Computed values

orthorhombic Rb2PbO3 [#62] / MACE-MPA-0+D3(BJ) (machine-learned potential) / V/N 20.4 A^3/atom; vs measured: volume = 20.16 Å³/atom (diffraction)
rhombohedral BiAsSe3 [#160], sheet, layer count 3 / rVV10 / cleaving energy 0.45 J/m²
trigonal Sc2Au3In (10-10) surface [#164], 8.2 Å thick film / DFT-PBEsol / DOS near E_F (about ±0.2 eV) 0.625 states/eV per atom
tetragonal MnAu4Ag [#123], Mo incorporated on the Mn sublattice (MoMn), site fraction 1/4 / DFT-r2SCAN (remark: not the ground state) / lattice constant a 3.454 Å / lattice parameter c 8.752 Å / avg. dopant–NN distance (10 neighbors) 2.851 Å / change in cell volume per atom 0.743 %
rhombohedral Zn2In3AlO8 [#166], Pb incorporated on the In sublattice (PbIn), site fraction 1/6 / DD-r²SCANH / theoretical maximum gap around the Fermi energy 2.013 eV / theoretical occupied-unoccupied gap 0.000 eV
tetragonal AgAl3In2Se8 [#81] / DFT-PBEsol / V/N 25.6 A^3/atom
rhombohedral VMoMnFeAl [#160] / SevenNet-0 (machine-learned potential) / lowest zone-center optical phonon frequency (negative if imaginary) 122.0 cm-1
monoclinic Bi6Te7S [#8] / rev-vdW-DF2 / DOS near E_F (about ±0.4 eV) 0.436 states/eV per atom
Sr2Pd, (001) film, ca. 10 Å thick, outermost strontium exchanged for calcium / DFT-r2SCAN / DOS near E_F (about ±0.2 eV) 0.703 states/eV per atom
monoclinic Ru2Co3 [#12] / DFT-r2SCAN / DOS near E_F (about ±0.2 eV) 0.938 states/eV per atom / spin polarization near E_F -2.27 % / largest atomic spin magnetic moment 1.999 μB
cubic Mg6AlO8 [#225], neutral vacancy on the O sublattice (VO) (6-fold site), supercell size: 60 atoms / DFT-PBEsol / DOS near E_F (about ±0.4 eV) 0.521 states/eV per atom
wurtzite indium arsenide [#186], Ta incorporated on the In sublattice (TaIn), site fraction 1/18 / DFT-HSE06 (remark: doubtful: the moment doesn't fit the electron count, so bands are partly filled on this k-mesh) / theoretical maximum gap around the Fermi energy 0.467 eV / theoretical occupied-unoccupied gap 0.000 eV / total spin moment m_s of the cell 1.75 μB / largest atomic spin magnetic moment 1.081 μB; vs measured: InAs (wurtzite, P63mc): band gap = 0.48 eV (nanostructure, 10 K, polarized photocurrent spectroscopy)
Sc2Hf2Zr [R-3m] / optB88-vdW / DOS near E_F (about ±0.2 eV) 1.520 states/eV per atom
tetragonal CuSO4 (copper sulfate) [#112], N incorporated on the O sublattice (NO), site fraction 1/16 / DFT-r2SCAN / total spin moment m_s of the cell 3 μB / largest atomic spin magnetic moment 0.677 μB
monoclinic Ba3Zn4Ge2 (110) surface [#12], 12.4 Å thick film / DFT-HSE06 / DOS near E_F (about ±0.2 eV) 0.451 states/eV per atom
La2CoGe2 [C2/m] / PET-OMat-S (machine-learned potential) / Voigt–Reuss–Hill shear modulus 28.24 GPa / Young's modulus E in the Hill approximation 74.48 GPa / ν_VRH 0.319 / longitudinal wave velocity of the polycrystalline aggregate 3.937 km s⁻¹ / transverse elastic wave velocity in the polycrystal 2.031 km s⁻¹ / Debye temperature (elastic) 236.8 K
monoclinic NbWCl8 [#5] / r²SCAN+rVV10 / DOS near E_F (about ±0.4 eV) 0.377 states/eV per atom
rhombohedral K4BeP2 (11-20) surface [#166], 13.8 Å thick film / DFT-r2SCAN / specific surface energy 0.37 J/m²
tetragonal Ag4Si (001) surface [#114], 8.6 Å thick film / DFT-PBEsol / workfunction 4.30 eV
orthorhombic VCoSi [#62] / SevenNet-0 (machine-learned potential) / V/N 12.1 A^3/atom; vs measured: volume = 12.23 Å³/atom (293 K, diffraction)
orthorhombic Sc3GaAlN5 (010) surface [#44], 8.8 Å thick film / DFT-r2SCAN / E_vac − E_CBM 2.89 eV
tetragonal MnCo3Al4 (110) surface [#123], 10.0 Å thick film / WC / workfunction 4.68 eV
rhombohedral CaAuAl4Ge2 [#166], neutral Ge antisite on the Au site (GeAu), supercell size: 32 atoms / DFT-HSE06 / DOS near E_F (about ±0.4 eV) 0.109 states/eV per atom
monoclinic In4Ga3P3As4 [#8], neutral Ga antisite on the As site (GaAs) (site 1 of 4), 42-atom supercell, elemental reference states / DFT-HSE06 (remark: doubtful: it includes the strain energy of another functional's geometry) / defect formation enthalpy ΔH_f 2.63 eV